First-principles data

With DFT (r2SCAN), we obtain for Y2ScInN4 (Cmmm) (-1.2% biaxial strain in the (001) plane) (remark: without LO-TO splitting) a top optical phonon of 645 cm⁻¹.

Calculations on tetragonal RuTa2 (I4/mmm) with DFT (LDA) yield a density of states within about 0.2 eV of the Fermi level of 0.861 states/eV per atom and a mean Fermi velocity of 4.022 10⁵ m/s.

With r2SCANh, we obtain for tetragonal HgS (P4_2/mnm) a volume of 27.0 Å³ per atom. Measurements on HgS (F-43m) find a volume of 25.05 Å³/atom (diffraction).

Calculations on trigonal Mo2HfO8 (P-3m1) (-3.6% biaxial strain parallel to (0001)) with HSE06+D3 yield a lowest optical phonon at the zone centre (negative if imaginary) of -62.29 cm⁻¹.

Calculations on orthorhombic SrO3 (Aea2) with DFT (r2SCAN) yield a volume of 14.3 Å³ per atom.

Calculations on Sr8Pt2PdAu (P-1) with DFT (r2SCAN) yield a volume of 40.2 Å³ per atom.

With hybrid DFT (HSE06), we obtain for monoclinic Ga2Cu2SeSTe2 (C2) an energy of formation of -0.52 eV per atom.

Calculations on LaSc3 (Cmmm) with DFT (LDA) (remark: doubtful) yield a mean Fermi velocity of 2.053 10⁵ m/s.

With DFT (r2SCAN), we obtain for tetragonal ZnK2GeO4 (I-4) a volume of 15.1 Å³ per atom.

With SevenNet-l3i5+D3(BJ) (machine-learned potential), we obtain for tetragonal InBN2 (P-4m2) an energy of formation of -0.08 eV per atom.

Calculations on monoclinic Y4PAsBi2 (P2/m) with rev-vdW-DF2 yield a volume of 27.2 Å³ per atom.

Calculations on hexagonal Cu5Sc (P6/mmm) with HISS+SOC yield a calculated band gap of 0.00 eV.